Simulation summary

CaIrAs (space group P2_13); r2SCAN+rVV10; average volume per atom: 21 Å3/atom
Ra2Pd2Hg (space group Immm); r2SCAN meta-GGA; average volume per atom: 30 Å3/atom
NaAgTe (space group P6_3mc); r2SCAN+rVV10; average volume per atom: 24 Å3/atom
CsCl-type LiAg (space group Pm-3m); r2SCAN meta-GGA; average volume per atom: 16 Å3/atom [experiment: volume = 15.90 Å³/atom (diffraction)]
CaRh6SiP3 (space group P-6m2); r2SCAN meta-GGA; average volume per atom: 14 Å3/atom
alpha-GeSe (space group Pnma); r2SCAN+rVV10; average volume per atom: 24 Å3/atom [experiment: volume = 22.91 Å³/atom (diffraction)]
Pt13In9 (space group C2/m); r2SCAN meta-GGA; average volume per atom: 18 Å3/atom
AgGa4 (space group P4/mmm); r2SCAN+rVV10; average volume per atom: 19 Å3/atom
LaPdPb (space group P-62m); r2SCAN meta-GGA; average volume per atom: 25 Å3/atom
RbPaO3 (space group Pm-3m), no spin; r2SCAN+rVV10; average volume per atom: 17 Å3/atom
ScRe4Si2 (space group Cmmm); r2SCAN meta-GGA; average volume per atom: 16 Å3/atom
Li4CoAl3O8 (space group R-3m); r2SCAN meta-GGA; average volume per atom: 8 Å3/atom
Ba3Nb2O8 (space group R-3m); r2SCAN meta-GGA; average volume per atom: 21 Å3/atom
Li2PbO2 (space group P-3m1); DFT (PBE); average volume per atom: 13 Å3/atom
ZrTi2H4 (space group Fd-3m); r2SCAN meta-GGA; average volume per atom: 10 Å3/atom
LiCeBr4F (space group I-4); r2SCAN+rVV10; average volume per atom: 29 Å3/atom